Computed values

Ni₃PtCu₃ (R3m, rhombohedral) was studied in SevenNet-l3i5 (machine-learned potential), where its atomic volume equals 12 Å³/atom.
Within MACE-MPA-0 (machine-learned potential), NdMgPO (R3̄m, rhombohedral) is found to have an atomic volume of 19 Å³/atom.
1T-HfTe2 (P-3m1) (+3.6% shear strain between [11-20] and [0001]) was studied in rev-vdW-DF2, where its computed band gap Eg equals 0.0 eV.
C₇H₄BrNO (P2₁, monoclinic) (external pressure of 1 GPa) was studied in evGW0@r2SCAN, where its computed direct band gap equals 5.294 eV.
Ge₂H₈NO₂P (P2₁/c, monoclinic) was studied in HSE06+D3, where its computed direct band gap equals 4.512 eV.
YCuAl₄Ge₂ (R3̄m, rhombohedral) was studied in DFT (PBEsol), where its N(E) within ~0.2 eV of EF equals 0.174 states/eV per atom, its modulus of rigidity (Hill average) equals 56.86 GPa, its modulus of elasticity (Hill average) equals 140.5 GPa, its elastic stiffness c11 equals 168.1 GPa, its elastic stiffness c12 equals 58.24 GPa and its elastic stiffness c13 equals 45.79 GPa.
sphalerite-type CdSe was studied in DFT (PBEsol) (remark: doubtful: it includes the strain energy of another functional's geometry), where its formation energy per atom equals -0.6 eV per atom. Experimentally, CdSe (hexagonal, P63mc) has a formation enthalpy of -136 kJ/mol.
Ni3CuAl2 (P3m1) (+1.2% biaxial strain in the (11-20) plane) was studied in hybrid DFT (HSE06), where its computed band gap Eg equals 0.0 eV.
Within PET-OMat-S (machine-learned potential), Ta₈V₃CrIr₄ (Pm3̄m, cubic) is found to have a bulk modulus B of 240 GPa.
Within DFT (PBEsol), Al₂SnN (P6₃/mmc, hexagonal) (in the Sc₂SnN lattice) is found to have a N(E) within ~0.2 eV of EF of 0.488 states/eV per atom.
Ru₃ZnGe₂ (P4/mmm, tetragonal) (external pressure of 9 GPa) was studied in DFT (PBEsol), where its computed band gap Eg equals 0.0 eV.
Within rigid-ion Morse (force field), ordered Mg₀.₅Zn₀.₅O (C2/m, monoclinic) ((001)-plane biaxial strain: -3%) is found to have a strain energy per atom of 20.64 meV/atom and an average in-plane stress (tensile positive) of -12.48 GPa.
K5CuP2 (R-3m) was studied in hybrid DFT (HSE06), where its computed band gap Eg equals 1.6 eV.
Within PBEsol+DMFT, Zr₆FeNi (I4/mmm, tetragonal) is found to have a maximum dynamically screened moment of a d shell in the paramagnetic state of 0.617 μ_B, an instantaneous d-shell moment (maximum over sites) of 1.823 μ_B and a ratio of the quasiparticle effective mass to the band mass of 1.252.
Within TM, NaTaF₆ (Fm3̄m, cubic) ((111)-plane biaxial strain: +1%) is found to have a computed band gap Eg of 6.5 eV.
Within SevenNet-l3i5 (machine-learned potential), Fe₄CoNi₁₅ (P4/mmm, tetragonal) is found to have an elastic stiffness c44 of 121.1 GPa, a νH of 0.312, a longitudinal sound velocity vl (polycrystalline) of 5.935 km/s, a vt (polycrystal) of 3.099 km/s and a Debye temperature from elastic constants of 464.2 K.
Within hybrid DFT (HSE06), Hf₃Al₅ (Pmmm, orthorhombic) (in the Hf₃Ga₅ lattice) is found to have a computed band gap Eg of 0.0 eV.
Ti₃Te₄ (R3̄, rhombohedral) ((0001)-plane biaxial strain: +1%) was studied in DFT (PBEsol), where its strain energy per atom equals 0.390 meV/atom and its average in-plane stress (tensile positive) equals 0.255 GPa.
Within r2SCAN+SOC, CaSn₂Bi₂ (R3̄m, rhombohedral) (remark: doubtful: it includes the strain energy of another functional's geometry) is found to have a formation energy per atom of -0.3 eV per atom.
PuSe (Pm-3m) was studied in MS0, where its magnetization M equals 3.0 μB/atom.
Within DFT-LDA, Ge₃Si₆C₅ (R3m, rhombohedral) is found to have a computed band gap Eg of 0.0 eV.
PbHg₅S₄Se₂ (P3m1, trigonal) (in the PbCd₅S₄Se₂ lattice) was studied in hybrid DFT (HSE06), where its computed direct band gap equals 0.391 eV.
Within DFT-LDA, beta-O (R3̄m, rhombohedral) ((0001)-plane biaxial strain: -1%) is found to have an atomic volume of 14 Å³/atom.
Ta₂MoSe₂Te₄ (P3m1, trigonal) was studied in r2SCAN-L, where its N(E) within ~0.2 eV of EF equals 0.691 states/eV per atom.
Within PET-OMAD-S (machine-learned potential), Ta₃WS₆ (R3, rhombohedral) is found to have a wavenumber of the lowest-lying optical phonon at the Brillouin zone centre (negative if imaginary) of 106.5 cm^-1.
wurtzite InN ((0001)-plane biaxial strain: +1.5%) was studied in DFT-LDA (remark: without LO-TO splitting), where its maximum zone-center phonon frequency (no LO-TO splitting) equals 566 cm^-1. In experiments on InN (F-43m), the highest zone-centre phonon is 457 cm⁻¹ (film, Raman scattering).
Within PBEsol+U, GdNi₄In (F4̄3m, cubic) (in the UNi₄In lattice) is found to have a N(E) within ~0.2 eV of EF of 0.665 states/eV per atom, a spin polarization P close to the Fermi level of 7.86 % and a maximum site-projected spin moment of 7.038 μ_B.
PbHg₂ZnTe₄ (P4̄m2, tetragonal) was studied in HSE12, where its computed band gap Eg equals 1.0 eV.
ZrSe₃ (Cmcm, orthorhombic) was studied in HSE06+D3(BJ), where its computed direct band gap equals 1.283 eV.
Sc₃Sn₂N₄ (R3̄m, rhombohedral) was studied in PET-OMAD-S (machine-learned potential) (remark: without LO-TO splitting), where its maximum zone-center phonon frequency (no LO-TO splitting) equals 687 cm^-1.
Within DFT (PBEsol), CrSn₂ (P6₂22, hexagonal) ((0001)-plane biaxial strain: +0.75%) is found to have a (0001) out-of-plane strain of -0.366 %.
Within rev-vdW-DF2, SnTe (Pnma) (+0.5% uniaxial strain along [010]) (remark: doubtful: the gap is so narrow that the bands may be crossed or inverted) is found to have a computed direct band gap of 0.436 eV. In experiments on unstrained SnTe (NaCl type, Fm-3m), the band gap is 0.18 eV (at L).